DFT results

AlGaAs2 (space group P-4m2) (+0.8% biaxial strain in the (001) plane) was studied in HSE06@PBE, where its computed lowest direct bandgap equals 1.754 eV. Within GW (G0W0 from PBE), 3C-aluminium nitride is found to have a computed lowest direct bandgap of 5.506 eV. In experiments on AlN (F-43m), the smallest direct gap is 5.93 eV (film, spectroscopic ellipsometry). Cs2NaBiF6 (space group P4/mmm, #123) was studied in HSE06@PBE, where its computed lowest direct bandgap equals 4.442 eV. Rb2K3Cl5 (space group C2/m, #12) was studied in HSE06, where its computed lowest direct bandgap equals 6.557 eV. Ge6SSe2Te3 (space group C2) was studied in optB88-vdW, where its computed lowest direct bandgap equals 0.207 eV. Within WC, GeSi5 (space group Pmma) (-0.8% uniaxial strain along [010]) is found to have a computed lowest direct bandgap of 0.508 eV. Within GW (G0W0 from PBE), BAl2N3 (space group P3m1) is found to have a computed lowest direct bandgap of 5.491 eV. Within PBE, Cd3Se2Te (space group Cmc21) (-2.4% uniaxial strain along [100]) is found to have a computed lowest direct bandgap of 0.615 eV. Within HSE06@PBE, orthorhombic tridymite (silicon(IV) oxide) (space group C222_1, #20) ((001) plane strained biaxially by +1.5%, remaining dimensions unchanged) is found to have a computed lowest direct bandgap of 7.360 eV. Experiment gives unstrained SiO2 (P42/mnm) an optical gap of 8.75 eV (single crystal, 290 K, optical absorption threshold). Within WC, potassium hexabromoselenate(IV) (space group Fm-3m, #225) (+1% biaxial strain parallel to (001)) is found to have a computed lowest direct bandgap of 1.886 eV. Within HSE03, GST-124 (space group R3m, #160) (remark: doubtful: the step to a band edge, which was taken from another method's bands, may not hold here) is found to have a computed lowest direct bandgap of 0.267 eV. Within AM05, BaSrO2 (space group P4/mmm, #123) (under 12 GPa pressure) is found to have a computed lowest direct bandgap of 1.671 eV. hexagonal tripotassium bismuthide (space group P6_3/mmc, #194) was studied in PBE (remark: doubtful: the gap is so narrow that the bands may be crossed or inverted), where its computed lowest direct bandgap equals 0.043 eV. HfSn3O8 (space group C222, #21) was studied in HSE06, where its computed lowest direct bandgap equals 4.258 eV. Within r2SCAN, In2Ge2O5 (space group P-3m1, #164) is found to have a computed lowest direct bandgap of 0.633 eV. Within GW (G0W0 from LDA), BaSe (space group P63/mmc) (at 0.5 GPa, started as P63/mmc) is found to have a computed lowest direct bandgap of 2.871 eV. Experimentally, BaSe (NaCl type, Fm-3m) at ambient pressure has a smallest direct gap of 3.66 eV (single crystal, 2 K, direct gap at X point). Within HSE06@PBE, In6Ga6TeS2Se9 (space group P31m, #157) (+2.4% biaxial strain parallel to (0001)) is found to have a computed lowest direct bandgap of 0.708 eV. AlB3As4 (space group P-43m) (-1.5% biaxial strain in the (001) plane) was studied in HSE06, where its computed lowest direct bandgap equals 1.457 eV. Within PBEsol, Na3V6N11 (space group P4bm, #100) (under uniaxial strain of -1% in the [100] direction) is found to have a computed lowest direct bandgap of 1.196 eV. Within GLLB-SC, a two-dimensional crystal of bismuth sulphide (uniaxial Δa/a_0 = +6%, with a the shortest lattice vector) is found to have a computed lowest direct bandgap of 2.206 eV. LaBiAl2O6 (space group Fm-3m, #225) was studied in HSE06@PBE, where its computed lowest direct bandgap equals 3.812 eV. cubic diamond (carbon) (under 3 GPa pressure) was studied in HSE06@PBE, where its computed lowest direct bandgap equals 6.947 eV. In experiments on C (diamond, Fd-3m) at ambient pressure, the smallest direct gap is 7.4 eV (300 K). GaScO3 (space group R-3c) was studied in r²SCANh, where its computed lowest direct bandgap equals 4.709 eV. HfZrSi2O8 (space group I-4, #82) (under uniaxial strain of +1% in the [001] direction) was studied in PBE, where its computed lowest direct bandgap equals 4.560 eV.